Calculated properties

GeSb2S4 (I-4m2) was studied in PET-OMat-S (machine-learned potential) (remark: without LO-TO splitting), where its highest zone-center phonon equals 221 cm⁻¹. Within DFT-LDA, Ta₆Pt₇ (No. 166) is found to have a calculated band gap of 0.00 eV. MgScPt₄Si₂ (No. 38) was studied in optB88-vdW, where its density of states within about 0.2 eV of the Fermi level equals 0.308 states/eV per atom. ZrMn₆GaPb₅ (No. 187) was studied in optPBE-vdW (remark: not the ground state), where its volume equals 18.6 Å³ per atom. Within r2SCAN+rVV10, TiNi₅ (No. 65) is found to have a formation energy of -0.26 eV per atom. Within MACE-MPA-0 (machine-learned potential), Ir₃NiSi₂ (No. 122) is found to have a transverse speed of sound in a polycrystal of 2.468 km/s and an elastic Debye temperature of 338.2 K. Ni₉GeSb₂ (No. 123) (uniaxial strain ∥ [001]: -3%) was studied in PET-OMat-S (machine-learned potential), where its energy relative to the unstrained cell equals 5.102 meV/atom and its uniaxial stress, positive in tension equals -4.300 GPa. Within r2SCAN meta-GGA, Ti₅Pt₄NiGe₅ (No. 160) (under 3 GPa) is found to have a lattice constant a of 4.140 Å, a lattice constant c of 50.76 Å, a density of 9.531 g/cm³, a mean distance to the nearest neighbour of 2.509 Å, a shortest distance from Ni to its first shell of neighbours of 2.391 Å and a longest distance from Ni to its first shell of neighbours of 2.504 Å. UNi₂B₂C (No. 139) was studied in DFT (PBEsol), where its lattice constant a equals 3.446 Å, its lattice constant c equals 10.46 Å, its density equals 10.40 g/cm³ and its mean distance to the nearest neighbour equals 1.843 Å. Within DFT-LDA, HfTiZr₂Pt₂Si₆ (No. 8) (remark: doubtful: it includes the strain energy of another functional's geometry) is found to have a formation energy of -0.69 eV per atom. Within DFT (PBEsol), Sc₃SbO₃ (No. 12) (remark: without LO-TO splitting) is found to have a highest zone-center phonon of 560 cm⁻¹. Within HSE06+D3, C7H8Cl2O4 (C2) (at 2 GPa) is found to have a lattice constant a of 13.77 Å, a lattice constant b of 8.611 Å, a lattice constant c of 9.396 Å, a density of 1.792 g/cm³, a mean distance to the nearest neighbour of 1.215 Å and a shortest distance from Cl to its first shell of neighbours of 1.741 Å. Experimentally, C7H8Cl2O4 (C2) has a = 14.253, b = 8.979, c = 9.711 Å (single crystal, 100 K, single-crystal X-ray diffraction, on the paper's own axes). Within SCAN+rVV10, SrIr₃Zn₂ (No. 191) is found to have a calculated band gap of 0.00 eV. Within DFT (PBEsol), Rh₂NiSe₆ (No. 12) is found to have a density of states within about 0.2 eV of the Fermi level of 0.418 states/eV per atom. Within DFT (PBEsol), MnFe2PtPd2 (C2/m) (on the lattice of MnFe2PtNi2) is found to have a magnetic moment of 1.51 μB per atom. rhombohedral As (uniaxial strain ∥ [11̄00]: -2%) was studied in vdW-DF3-opt2 (remark: without LO-TO splitting), where its highest zone-center phonon equals 245 cm⁻¹. In the lab, unstrained As (R-3m) shows a highest zone-centre phonon of 257 cm⁻¹ (A1g mode, crystalline As, Raman spectroscopy).